- hexagonal NaLiCO<sub>3</sub> (lithium sodium carbonate) in P-62m: HSE calculated bandgap 6.32 eV
- Ta6Fe7 in R-3m: r²SCAN shear modulus of elasticity 103 GPa, tensile modulus 261 GPa, ν 0.27, calculated density 13.2 g/cm^3, bulk modulus of elasticity 192 GPa, Ranganathan–Ostoja-Starzewski anisotropy index 0.16 [lab value: Young's modulus 269 GPa (nanoindentation)]